PET-OMat-S (machine-learned potential) run on monoclinic Cr3Ga4 [C2/m, No. 12], vanadium-for-Cr substitution (next to 5 Cr and 7 Ga), substitution level 1/18 finished: ΔE_sub = -0.5 eV
DFT (LDA) run on rhombohedral MnCr2GeS6 [R3, No. 146], neutral Cu interstitial, 30-atom supercell (remark: doubtful: the moment doesn't fit the electron count, so bands are partly filled on this k-mesh) finished: net spin magnetic moment per cell = 28.74 μ_B, largest atomic spin magnetic moment = 3.901 μ_B
SG4 run on triclinic Pt2Cu13 [P-1, No. 2], (010) surface, 10.7 Å thick film finished: electronic density of states near the Fermi level (within about 0.2 eV) = 0.386 states/eV per atom
WC run on ScPbIO6 [P312], neutral I interstitial, 27-atom cell, from the pure elements (remark: doubtful: it includes the strain energy of another functional's geometry) finished: defect formation enthalpy ΔH_f = 2.1 eV
HSE03 run on tetragonal Zr2NbAu [P4/mmm, No. 123] finished: electronic density of states near the Fermi level (within about 0.2 eV) = 0.880 states/eV per atom, mean Fermi velocity ⟨v_F⟩ = 4.359 10⁵ m/s
DFT (r2SCAN) run on La2Rh3AuGa4 [P-4m2], neutral Ga vacancy (site 1 of 3), 30-atom cell, from the pure elements finished: defect formation enthalpy ΔH_f = 1.6 eV
r²SCAN+rVV10 run on cubic La3Fe5O12 [Ia-3d, No. 230], Sr-for-La substitution, substitution level 1/12 finished: theoretical largest spacing between adjacent energy levels near the Fermi level = 0.855 eV, theoretical gap between the highest occupied and lowest unoccupied levels = 0.000 eV
r²SCAN0 run on rhombohedral ordered Mg0.375Zn0.625O [R3m, No. 160], neutral O-site vacancy (site 3 of 8), 48-atom supercell (remark: doubtful) finished: theoretical largest spacing between adjacent energy levels near the Fermi level = 1.663 eV
GFN1-xTB (tight binding) run on monoclinic ordered Sn0.0625Ge0.125Si0.8125 [Cm, No. 8], neutral Si-site vacancy (site 6 of 9), 32-atom supercell (remark: doubtful: the cell, or its vacuum, may be too small for this result) finished: theoretical gap between the highest occupied and lowest unoccupied levels = 0.034 eV
HSE12 run on VW2Si6 [I4/mmm], Nb substituting for V, 1 in 4 finished: electronic density of states near the Fermi level (within about 0.4 eV) = 0.175 states/eV per atom
hybrid DFT (HSE06) run on rhombohedral Fe6Co [R-3m, No. 166], neutral Fe-site vacancy (next to 8 Fe), 28-atom supercell finished: electronic density of states near the Fermi level (within about 0.4 eV) = 0.351 states/eV per atom, spin polarization ratio near the Fermi energy = -40.57 %, net spin magnetic moment per cell = 71.56 μ_B, largest atomic spin magnetic moment = 3.112 μ_B
vdW-DF-C09 run on Fe2Co, (001)-cut slab, ~12 Å thick ({110} of the parent cubic lattice), outermost Fe replaced by Ru finished: workfunction = 5.4 eV
DFT-PBEsol run on Mg8Pd2Sn3 [Cmmm] (remark: without LO-TO splitting) finished: maximum zone-center phonon frequency (no LO-TO splitting) = 317 cm^-1
sX-LDA run on monoclinic Hf2Pt2S3Se5 [Cm, No. 8], two-dimensional crystal, 1L (remark: doubtful) finished: E_vac − E_CBM = 5.2 eV
PET-OMat-S (machine-learned potential) run on monoclinic ordered TaSe1.5S1.5 [Pm, No. 6] (remark: doubtful: it includes the strain energy of another functional's geometry) finished: TaSe3–TaS3 mixing energy (P21/m endmembers as reference) = 6.530 meV/atom
DFT (r2SCAN) run on monoclinic Y2LuScO6 [P21/c, No. 14], (010) surface, 10.9 Å thick film finished: VBM depth below vacuum = 5.6 eV
DFT-PBEsol run on trigonal BaFeO6I [P312, No. 149], (11-20) surface, 5.2 Å thick film (remark: not the ground state) finished: theoretical E_g = 0.7 eV
r²SCAN+SOC run on orthorhombic SrLaAu3 [Cmcm, No. 63], (010) surface, 14.3 Å thick film finished: electronic density of states near the Fermi level (within about 0.2 eV) = 0.588 states/eV per atom
DSH run on monoclinic potassium dithiomolybdate (K2MoO2S2) [C2/c, No. 15], Sb-for-S substitution, substitution level 1/8 (remark: doubtful: a missing or small moment may come from starting with too little spin, or none) finished: theoretical largest spacing between adjacent energy levels near the Fermi level = 1.015 eV, theoretical gap between the highest occupied and lowest unoccupied levels = 0.000 eV, net spin magnetic moment per cell = 0.000 μ_B, largest atomic spin magnetic moment = 0.000 μ_B
DFT-PBEsol run on trigonal Ti3Co2Ga3 [P31m, No. 157], neutral Ga-site vacancy, 24-atom supercell finished: electronic density of states near the Fermi level (within about 0.4 eV) = 0.661 states/eV per atom
hybrid DFT (HSE06) run on tetragonal K10PdPtAg2O4 [I4/mmm, No. 139] (remark: doubtful: it includes the strain energy of another functional's geometry) finished: K5PtAgO2–K5PdAgO2 mixing energy (P4/mmm endmembers as reference) = 0.180 meV/atom
DFT-PBEsol run on tetragonal Ti3Si2 [P4/mbm, No. 127], neutral O interstitial, 30-atom supercell, Ti-rich conditions finished: defect formation enthalpy ΔH_f = -4.3 eV
r²SCAN+rVV10 run on monoclinic InGaAlSb3 [Pm, No. 6], Cd-for-Al substitution (site 2 of 2), substitution level 1/4 finished: ΔE_sub = 0.7 eV
DFT-PBEsol run on orthorhombic KSnH [Ama2, No. 40], (100) surface, 14.0 Å thick film finished: surface energy per unit area = 0.5 J/m2
DFT-PBEsol run on spinel magnesium orthosilicate, Cd-for-Mg substitution, substitution level 1/16 (remark: doubtful: two programs disagree under PBEsol) finished: ΔE_sub = 4.2 eV
MS1 run on LiCaGaN2 [P21/c] finished: theoretical E_g = 2.7 eV
DFT (r2SCAN) run on A15 niobium-germanium [Pm-3n, No. 223], Ir-for-Ge substitution, 6.25% Ir-doped finished: electronic density of states near the Fermi level (within about 0.4 eV) = 0.942 states/eV per atom
B3PW91 run on tetragonal strontium orthostannate (Sr2SnO4) [P42/ncm, No. 138] finished: theoretical largest spacing between adjacent energy levels near the Fermi level = 4.799 eV, theoretical gap between the highest occupied and lowest unoccupied levels = 4.799 eV [measured: Sr2SnO4 (Cmce): optical gap = 4.6 eV (roughly, at an unstated temperature, by optical absorption)]
optB88-vdW run on orthorhombic ZrNbSb [Pnma, No. 62] finished: theoretical E_g = 0.0 eV
SCAN run on ZrO2 [Pbcn] finished: directionally averaged hole effective mass (harmonic mean) = 2.215 m_e
DFT (r2SCAN) run on tetragonal HfNb2N [P4/nmm, No. 129], (101) surface, 9.3 Å thick film finished: workfunction = 3.9 eV
MACE-MPA-0 (machine-learned potential) run on tetragonal ZrAu2 [I4/mmm, No. 139], (100) surface, 3.5 Å thick film finished: surface energy per unit area = 1.4 J/m2